TlUF6 in R-3, #148 / PBEsol+U / net magnetic moment 0.1 μB/atom
CsMg2Ca2As3 in Pmmm, #47 / PET-MAD-S 1.6 (machine-learned potential) / shear modulus (Hill average) 12.29 GPa / Young's modulus (Hill average) 31.48 GPa / Poisson's ratio (Hill average) 0.281 / longitudinal speed of sound in a polycrystal 3.547 km/s / transverse speed of sound in a polycrystal 1.959 km/s / elastic Debye temperature 205.7 K
Pb5CdSe3Te3 in P3m1 / LDA (remark: doubtful: it includes the strain energy of another functional's geometry) / formation energy -0.4 eV/atom
NaTaF6 in Fm-3m, +3% biaxial strain in the (111) plane / DD-r2SCANH / calculated smallest direct gap 13.09 eV
SrCdS2O8 in R-3, #148, with the lattice vectors of SrMgS2O8 / PBEsol / shear modulus (Hill average) 37.13 GPa / Young's modulus (Hill average) 97.82 GPa / elastic constant C11 152.3 GPa / elastic constant C12 74.88 GPa / elastic constant C13 67.65 GPa
Sc2FeAl4Si2 in I4/mmm / HSE06 (remark: without LO-TO splitting) / highest zone-center phonon frequency 406 cm-1
B2 RhFe in Pm-3m, #221, with the lattice vectors of RhGa / r²SCAN / density of states within about 0.2 eV of the Fermi level 0.866 states/eV per atom / mean Fermi velocity 3.178 10⁵ m/s / spin polarisation near the Fermi level -82.47 % / shear modulus (Hill average) 80.35 GPa / Young's modulus (Hill average) 212.6 GPa / elastic constant C12 160.1 GPa; vs measured: unstrained RhFe (Pm-3m): Young's modulus = 170 GPa (measured Young's modulus)
Bi2Te3O10 in C2/c, #15, (001) biaxial strain, ε = -0.75% / MACE-MPA-0 (machine-learned potential) (remark: doubtful: it relaxed to a cell whose proportions differ from the given one's by over 8%) / volume 17 Å³/atom
ordered TiSi0.5Ge1.5 in C2, #5 / LAK (remark: doubtful: it includes the strain energy of another functional's geometry) / formation energy -0.3 eV/atom
Tl5AuO2Se in P4/mmm, on the lattice of Cs5AuO2Se / WC (remark: doubtful: the gap is so narrow that the bands may be crossed or inverted) / calculated smallest direct gap 0.141 eV
C4H6Cl10Si4 in P-1, #2, under 8 GPa pressure / PET-OMAD-S+D3(BJ) (machine-learned potential) / volume 13 Å³/atom; vs measured: C4H6Cl10Si4 (P-1) at ambient pressure: volume = 18.94 Å³/atom (293 K, diffraction)
Fe2Ni in Immm, #71 / PBEsol / volume 11 Å³/atom
TlI-type SnS / rev-vdW-DF2 / median energy of the optical transitions 2.471 eV
NpAl3 in Pm-3m, #221, uniaxially strained by +4.5% along [110] / HSE06 (remark: not the ground state) / calculated band gap 0.0 eV
NiN4H6O4 in C2/m, at 2 GPa / rev-vdW-DF2 (remark: doubtful) / hole mass (harmonic mean over directions) 7.963 m_e
Co2AuCu2In in P3m1, #156, under 8 GPa pressure / r²SCAN / calculated band gap 0.0 eV